Within PBE+U, CoMnMoO6 (space group P-421m) is found to have an atomic volume of 10.7 Å³/atom.

MnSeI (space group Pmmn) was studied in r2SCAN+rVV10, where its atomic volume equals 27.9 Å³/atom.

Within r2SCAN+U+rVV10, ZnFeInO4 (space group P2/m) is found to have an atomic volume of 11.8 Å³/atom.

Within r2SCAN+rVV10, Gd2MnC2Br (space group Amm2) is found to have an atomic volume of 18.2 Å³/atom.

Within r2SCAN, Mn2Ir (space group I41/amd) is found to have an atomic volume of 13.8 Å³/atom.

FeSnO3(OH) (space group Pmc21) was studied in r2SCAN+U, where its atomic volume equals 10.8 Å³/atom.

RbAgMgI4 (space group I222) was studied in r2SCAN+rVV10, where its atomic volume equals 40.1 Å³/atom.

Within r2SCAN+rVV10, GaO (space group P63/mmc) is found to have an atomic volume of 12.7 Å³/atom.

Li10Fe5Cr7O26 (space group P1) was studied in r2SCAN+U, where its atomic volume equals 10.5 Å³/atom.

Within r2SCAN, Hf5Ru11B4 (space group P4/m) is found to have an atomic volume of 13.6 Å³/atom.

Ba3ZnN (space group C2/m) was studied in r2SCAN+rVV10, where its atomic volume equals 34.4 Å³/atom.

Within r2SCAN+rVV10, Cs2RbInCl6 (space group P1) is found to have an atomic volume of 34.4 Å³/atom.

CsFe(SeO4)2 (space group C2/m) was studied in r2SCAN+U, where its atomic volume equals 18.3 Å³/atom.

Within r2SCAN, KLiSi2O5 (space group Cm) is found to have an atomic volume of 13.4 Å³/atom. In experiments on KLiSi2O5 (P21), the volume is 12.99 Å³/atom (150 K, diffraction).

Within r2SCAN+U, K5V10O4F17 (space group Cmm2) is found to have an atomic volume of 13.2 Å³/atom.

Cs2SbCl6 (space group C2/m) was studied in r2SCAN, where its atomic volume equals 32.1 Å³/atom.

Within r2SCAN, KBiTi2O6 (space group Pmm2) is found to have an atomic volume of 13.1 Å³/atom.

CuMnCr2O6 (space group P1) was studied in r2SCAN, where its atomic volume equals 9.6 Å³/atom.

Hf4As3Te2 (space group R3m) was studied in r2SCAN+rVV10, where its atomic volume equals 23.0 Å³/atom.

LiMn7IrGe3 (space group Imm2) was studied in r2SCAN, where its atomic volume equals 14.0 Å³/atom.

Within r2SCAN, NaGeB3 (space group Pnnm) is found to have an atomic volume of 12.3 Å³/atom.

LiCaBi (space group F-43m) was studied in HSE06, where its atomic volume equals 31.4 Å³/atom.

Within r2SCAN, YSn (space group Cmcm) is found to have an atomic volume of 27.5 Å³/atom.

Within r2SCAN+rVV10, AcAuN (space group P21/c) is found to have an atomic volume of 21.8 Å³/atom.